Simulation summary

[PET-OMAD-S (machine-learned potential)] Ta5V2 (R-3m) (remark: without LO-TO splitting): ω_max(Γ) = 202 cm⁻¹
[HSE06+D3(BJ)] GaHSe (P1, No. 1) (remark: doubtful: the differences between the cells may be largely numerical noise or rounding; without LO-TO splitting): ω_max(Γ) = 4296 cm⁻¹
[GGA-PBEsol] B₂PSb (R3m, No. 160) (remark: without LO-TO splitting): ω_max(Γ) = 777 cm⁻¹
[GGA-PBEsol] D022 InPd₃, under an applied pressure of 2.5 GPa (remark: without LO-TO splitting): ω_max(Γ) = 214 cm⁻¹
[GGA-PBEsol] Hg3ZnS3Te (Pm), on the lattice of Cd3ZnS3Te (remark: without LO-TO splitting): ω_max(Γ) = 311 cm⁻¹
[r2SCAN+rVV10] CaReBr5Cl (P1), on the lattice of CaMnBr5Cl (remark: without LO-TO splitting): ω_max(Γ) = 295 cm⁻¹
[r²SCAN] BIn₄Sb₅ (Imm2, No. 44), +1% (001) biaxial strain, out-of-plane dimension fixed (remark: without LO-TO splitting): ω_max(Γ) = 515 cm⁻¹
[GGA-PBEsol] 3C-CSi, [110]–[001] shear strain: +2.25% (remark: without LO-TO splitting): ω_max(Γ) = 799 cm⁻¹; vs experiment: unstrained CSi (3C (zinc blende), F-43m): highest zone-centre phonon = 797.5 cm⁻¹ (292 K, FTIR reflectance)
[r²SCAN] MgPbSnTe₃ (Imm2, No. 44) (remark: without LO-TO splitting): ω_max(Γ) = 179 cm⁻¹
[PET-OMat-S (machine-learned potential)] ClPSr₂ (R3̄m, No. 166) (remark: without LO-TO splitting): ω_max(Γ) = 236 cm⁻¹
[HSE] Ba₃BeN₂Se (P4/mmm, No. 123) (remark: without LO-TO splitting): ω_max(Γ) = 1145 cm⁻¹
[r²SCAN] Cu₂GeMgSe₃Te (Cm, No. 8) (remark: without LO-TO splitting): ω_max(Γ) = 285 cm⁻¹
[r²SCAN] Ruddlesden-Popper O₄Sr₂Ti (remark: without LO-TO splitting): ω_max(Γ) = 565 cm⁻¹; vs experiment: highest zone-centre phonon = 578 cm⁻¹ (powder, Raman)
[r²SCAN] Al₂AsInP₂ (I4̄m2, No. 119), uniaxial [110] strain of -2.4% (remark: without LO-TO splitting): ω_max(Γ) = 435 cm⁻¹
[GGA-PBEsol] Cu₂Sr (P6/mmm, No. 191) (remark: without LO-TO splitting): ω_max(Γ) = 191 cm⁻¹
[r²SCAN] GaMnSi (I4/mmm, No. 139), ε_biax = -1% in the (001) plane (remark: without LO-TO splitting): ω_max(Γ) = 484 cm⁻¹
[EAM (force field)] A15 AlMo₃ (Pm3̄n, No. 223) (remark: without LO-TO splitting): ω_max(Γ) = 324 cm⁻¹
[GGA-PBEsol] NbV₄W (F4̄3m, No. 216), at the lattice parameters of MnWV₄ (remark: without LO-TO splitting): ω_max(Γ) = 461 cm⁻¹
[GGA-PBEsol] Al₂InSb₃ (I4̄m2, No. 119) (remark: without LO-TO splitting): ω_max(Γ) = 323 cm⁻¹
[HISS] CaCd₂S₄Zn (R3m, No. 160), at the lattice parameters of CaCd₂ZnSe₄ (remark: without LO-TO splitting): ω_max(Γ) = 305 cm⁻¹
[vdW-DF-cx] CsIrS2 (R-3m) (remark: without LO-TO splitting): ω_max(Γ) = 344 cm⁻¹
[MACE-MPA-0 (machine-learned potential)] Hg₄MgSTe₄ (I4̄m2, No. 119), ε_biax = -0.75% in the (001) plane (remark: without LO-TO splitting): ω_max(Γ) = 243 cm⁻¹
[GFN1-xTB (tight binding)] AsGa₄N₃ (Pmm2, No. 25) (remark: without LO-TO splitting): ω_max(Γ) = 446 cm⁻¹
[r²SCAN] Bi2WO6 (Aea2), -0.75% uniaxial strain along [010] (remark: without LO-TO splitting): ω_max(Γ) = 989 cm⁻¹; vs experiment: unstrained Bi2WO6 (orthorhombic Aurivillius, Pca21): highest zone-centre phonon = 816 cm⁻¹ (powder, 300 K, Raman)
[r²SCAN] HfO2 (P42/nmc), at 7.5 GPa (remark: without LO-TO splitting): ω_max(Γ) = 707 cm⁻¹; vs experiment: HfO2 (P21/c) at ambient pressure: highest zone-centre phonon = 773 cm⁻¹ (Raman scattering)
[r²SCAN] γ-CMo, ε_biax = +1% in the (101̄0) plane (remark: without LO-TO splitting): ω_max(Γ) = 592 cm⁻¹
[HSE] InGaB2P4 (Amm2) (remark: without LO-TO splitting): ω_max(Γ) = 685 cm⁻¹
[GGA-PBEsol] AsKLiRb (F4̄3m, No. 216) (remark: without LO-TO splitting): ω_max(Γ) = 150 cm⁻¹
[r²SCAN] MoZr₅ (C2/m, No. 12), ε_biax = +1.2% in the (001) plane (remark: without LO-TO splitting): ω_max(Γ) = 192 cm⁻¹
[rVV10] Hf₂Se₈SnZr (P3m1, No. 156) (remark: without LO-TO splitting): ω_max(Γ) = 245 cm⁻¹
[r²SCAN] K₂Se₃Te (Cc, No. 9), at the lattice parameters of K₂TeS₃ (remark: without LO-TO splitting): ω_max(Γ) = 235 cm⁻¹
[MACE-MPA-0 (machine-learned potential)] BiCLaNi₂ (Cmcm, No. 63) (remark: without LO-TO splitting): ω_max(Γ) = 803 cm⁻¹